First-principles data

## ScAlTa2O8 (space group Cmmm)
SOGGA results
one-third of the trace of the high-frequency dielectric tensor: 5.046
polarization-averaged long-wavelength refractive index: 2.246

## KRbCd2F6 (space group Fm-3m)
DFT-PBEsol results
one-third of the trace of the high-frequency dielectric tensor: 2.399
polarization-averaged long-wavelength refractive index: 1.549
extraordinary minus ordinary refractive index: 0.000

## Ti2N2O (space group Cmc2_1)
DFT-PBEsol results
one-third of the trace of the high-frequency dielectric tensor: 6.009
polarization-averaged long-wavelength refractive index: 2.451

## Ag2TlAsS4 (space group I222)
DFT-PBEsol results
remark: doubtful
one-third of the trace of the high-frequency dielectric tensor: 8.903
polarization-averaged long-wavelength refractive index: 2.984

## CsKPb2Br6 (space group Amm2)
EV93 results
remark: doubtful
one-third of the trace of the high-frequency dielectric tensor: 3.697
polarization-averaged long-wavelength refractive index: 1.923

## KAuTe2 (space group P4/mbm)
DFT-PBEsol results
remark: doubtful
one-third of the trace of the high-frequency dielectric tensor: 10.70
polarization-averaged long-wavelength refractive index: 3.271

## SnSiGe2Se8 (space group C2)
DFT-PBEsol results
one-third of the trace of the high-frequency dielectric tensor: 7.831
polarization-averaged long-wavelength refractive index: 2.798

## YAgSn2S4 (space group P2/m)
DFT-PBEsol results
remark: doubtful
one-third of the trace of the high-frequency dielectric tensor: 13.55
polarization-averaged long-wavelength refractive index: 3.682

## ScSiTe3 (space group P-31m)
N12 results
remark: doubtful
one-third of the trace of the high-frequency dielectric tensor: 10.80
polarization-averaged long-wavelength refractive index: 3.286

## tetragonal SnTiO3 (space group P4mm)
DFT-PBEsol results
one-third of the trace of the high-frequency dielectric tensor: 7.109
polarization-averaged long-wavelength refractive index: 2.666

## Sr4Te3S (space group Pm-3m)
DFT-PBEsol results
one-third of the trace of the high-frequency dielectric tensor: 5.938
polarization-averaged long-wavelength refractive index: 2.437
extraordinary minus ordinary refractive index: 0.000

## BaCaY4O8 (space group F-43m)
DFT-PBEsol results
one-third of the trace of the high-frequency dielectric tensor: 3.886
polarization-averaged long-wavelength refractive index: 1.971
extraordinary minus ordinary refractive index: 0.000

## Cs2BeO2 (space group C2/m)
SG4 results
one-third of the trace of the high-frequency dielectric tensor: 3.124
polarization-averaged long-wavelength refractive index: 1.768

## Al6N4AsP (space group Cm)
DFT-PBEsol results
one-third of the trace of the high-frequency dielectric tensor: 7.294
polarization-averaged long-wavelength refractive index: 2.701

## Zn5S3Se2 (space group C2)
DFT-PBEsol results
one-third of the trace of the high-frequency dielectric tensor: 6.616
polarization-averaged long-wavelength refractive index: 2.572

## Na3TlI4 (space group Cmmm)
DFT-PBEsol results
one-third of the trace of the high-frequency dielectric tensor: 4.102
polarization-averaged long-wavelength refractive index: 2.025

## Sc3AlO6 (space group Cmc2_1)
DFT-PBEsol results
one-third of the trace of the high-frequency dielectric tensor: 4.558
polarization-averaged long-wavelength refractive index: 2.135

## Mg6NiO8 (space group Fm-3m)
AK13 results
one-third of the trace of the high-frequency dielectric tensor: 3.360
polarization-averaged long-wavelength refractive index: 1.833
extraordinary minus ordinary refractive index: 0.000

## antifluorite lithium oxide
DFT-PBEsol results
one-third of the trace of the high-frequency dielectric tensor: 2.956
polarization-averaged long-wavelength refractive index: 1.719
extraordinary minus ordinary refractive index: 0.000
lab value: electronic permittivity = 2.68 (infrared reflectivity), refractive index = 1.644 (at 589 nm, handbook value)

## BaCa3Sb2O (space group I4mm)
DFT-PBEsol results
remark: doubtful: two programs disagree under PBEsol
one-third of the trace of the high-frequency dielectric tensor: 9.508
polarization-averaged long-wavelength refractive index: 3.084

## Al2SiGeO6 (space group P31m)
DFT-PBEsol results
one-third of the trace of the high-frequency dielectric tensor: 3.316
polarization-averaged long-wavelength refractive index: 1.821
extraordinary minus ordinary refractive index: 0.056

## YNbO4 (yttrium niobate) (space group P2/c)
EV93 results
one-third of the trace of the high-frequency dielectric tensor: 4.784
polarization-averaged long-wavelength refractive index: 2.187

## ZnAl2O4 (zinc aluminate) (space group Cmcm)
DFT-PBEsol results
one-third of the trace of the high-frequency dielectric tensor: 3.804
polarization-averaged long-wavelength refractive index: 1.950
lab value: ZnAl2O4 (gahnite, Fd-3m): refractive index = 1.8 (at 589 nm, approximate value)

## AgAlSeSO8 (space group Cm)
DFT-PBEsol results
one-third of the trace of the high-frequency dielectric tensor: 3.129
polarization-averaged long-wavelength refractive index: 1.769

## Ca3MgS2O2 (space group Cmmm)
DFT-PBEsol results
one-third of the trace of the high-frequency dielectric tensor: 4.780
polarization-averaged long-wavelength refractive index: 2.186

## Mg2ZnHgTe4 (space group Pm)
DFT-PBEsol results
remark: doubtful
one-third of the trace of the high-frequency dielectric tensor: 8.216
polarization-averaged long-wavelength refractive index: 2.866

## K3NaOBr2 (space group I4mm)
DFT-PBEsol results
remark: doubtful
one-third of the trace of the high-frequency dielectric tensor: 2.827
polarization-averaged long-wavelength refractive index: 1.681

## Al5PAs4 (space group Imm2)
DFT-PBEsol results
remark: doubtful
one-third of the trace of the high-frequency dielectric tensor: 9.308
polarization-averaged long-wavelength refractive index: 3.051

## Cd3Zn3S4Se2 (space group C2)
EV93 results
one-third of the trace of the high-frequency dielectric tensor: 5.639
polarization-averaged long-wavelength refractive index: 2.375

## TlIn2N3O6 (space group C2)
DFT-PBEsol results
remark: doubtful
one-third of the trace of the high-frequency dielectric tensor: 6.380
polarization-averaged long-wavelength refractive index: 2.526

## FrRbK2Br2Cl2 (space group P2/m)
DFT-PBEsol results
one-third of the trace of the high-frequency dielectric tensor: 2.569
polarization-averaged long-wavelength refractive index: 1.603

## HfSi2O6 (space group C2/c)
DFT-PBEsol results
one-third of the trace of the high-frequency dielectric tensor: 3.116
polarization-averaged long-wavelength refractive index: 1.765